DFT results

Compound, Space group, Functional, Mean atomic volume [Å3/atom], experiment
Ru, -, GFN1-xTB (tight binding), 14.1, volume 13.57 Å³/atom (diffraction)
HfSiSe, P4/nmm, PET-MAD-S 1.6 (machine-learned potential), 18.5, volume 18.27 Å³/atom (diffraction)